Calculated properties

According to DFT (PBEsol), B2 FeAl ((001) plane strained biaxially by +1.2%) has a net magnetic moment of 0.36 μB/atom.

At the DFT-LDA level, Co2RuSi (Fm-3m, cubic) shows a density of states within about 0.2 eV of the Fermi level of 1.632 states/eV per atom and a largest spin moment on one atom of 1.092 μB.

According to LAK, half-Heusler HfNiPb has a volume of 20.4 Å³/atom.

According to DFT (PBE), Li2PbMgP2O8 (P-3) (+1.6% uniaxial strain along [11-20]) has a mean transverse strain of -0.440 %.

According to DFT (PBE), TaMoCN (P3m1) (+2.4% shear strain between [0001] and [1-100]) has a mean distance to the nearest neighbour of 2.184 Å, a shortest distance from N to its first shell of neighbours of 2.194 Å and a longest distance from N to its first shell of neighbours of 2.301 Å.

Experimentally, unstrained FeSi (P213) has a density of 6.1 g/cm³. According to r2SCAN meta-GGA, B20 FeSi ((001) plane strained biaxially by +1.6%) has a density of 6.383 g/cm³, a mean distance to the nearest neighbour of 2.269 Å, a shortest distance from Si to its first shell of neighbours of 2.269 Å, a longest distance from Si to its first shell of neighbours of 2.774 Å and a strain normal to the (001) plane of -0.981 %.

At the r2SCAN meta-GGA level, alpha-Ti (P63/mmc, hexagonal) shows a density of states within about 0.2 eV of the Fermi level of 0.902 states/eV per atom and a mean Fermi velocity of 3.159 10⁵ m/s.

At the DFT (PBEsol) level, Pb2InSbO6 (P4/mmm, tetragonal) (same cell size and shape as Pb2GaSbO6) shows a mean distance to the nearest neighbour of 2.094 Å and a mean distance from the In site to its 6 nearest neighbours of 2.021 Å.

At the PBE+U level, AgCoHfF7 (Cmcm, orthorhombic) shows a formation energy of -3.01 eV/atom.

In experiments on K2NaAlF6 (Fm-3m), the highest zone-centre phonon is 590 cm⁻¹ (infrared band). At the DFT (PBEsol) level, K2NaAlF6 (Fm-3m, cubic) (remark: without LO-TO splitting) shows a highest zone-center phonon frequency of 574 cm-1.

According to GFN1-xTB (tight binding), In7P2As5 (R3m, rhombohedral) has a lowest optical phonon at the zone centre (negative if imaginary) of 11.81 cm⁻¹.

According to DFT (PBE), VO2 (Imma) has a net magnetic moment of 0.33 μB/atom.

In experiments on unstrained CoFe (Pm-3m), the volume is 11.66 Å³/atom (diffraction). According to EAM (force field), CoFe (P-3m1, trigonal) ((10-10) plane strained biaxially by -1%) has a volume of 11.2 Å³/atom.

At the DFT-LDA level, SnSi4C3Ge2 (R3m, rhombohedral) shows a formation energy of 0.35 eV/atom.

In experiments on Se (P3121), the highest zone-centre phonon is 237 cm⁻¹ (trigonal selenium, single crystal, A1, Raman). At the PBE+D3 level, Se (P3121, trigonal) (remark: without LO-TO splitting) shows a highest zone-center phonon frequency of 207 cm-1.

In experiments on Fe (Im-3m), the volume is 11.73 Å³/atom (diffraction). According to r²SCAN+rVV10, Fe (I4/mmm, tetragonal) has a volume of 11.3 Å³/atom.

According to DFT (PBEsol), ferroselite (FeSe2) (remark: without LO-TO splitting) has a highest zone-center phonon frequency of 327 cm-1.

According to DFT (PBEsol), Fe2CoPt3Ni2 (Pmm2, orthorhombic) (+1.5% biaxial strain in (001), no Poisson relaxation) has a largest spin moment on one atom of 3.048 μB and a mean in-plane stress, positive in tension of 7.404 GPa.

At the rigid-ion Morse (force field) level, MgGeO3 (C2/m, monoclinic) (+2% biaxial strain in (001), no Poisson relaxation) shows an energy relative to the unstrained cell of 8.129 meV/atom and a mean in-plane stress, positive in tension of 5.606 GPa.

According to Stillinger-Weber (force field), Cd4SSeTe2 (P3m1) (+1.5% biaxial strain in the (0001) plane) has a volume of 30.5 Å³/atom.

At the DFT (PBE) level, RuB4 (Pnnm, orthorhombic) (P = 4 GPa) shows a density of states within about 0.2 eV of the Fermi level of 0.244 states/eV per atom.

At the r2SCAN meta-GGA level, Th3Al2 (P4/mbm, tetragonal) shows a lowest optical phonon at the zone centre (negative if imaginary) of 46.51 cm⁻¹.

According to RPBE, a sheet of PbSe has an ionization energy of 4.57 eV.

According to DFT (PBEsol), Sr2HfMnO6 (P4/mmm, tetragonal) (under uniaxial strain of +1.5% in the [100] direction) (remark: not the ground state) has a net magnetic moment of 0.30 μB/atom.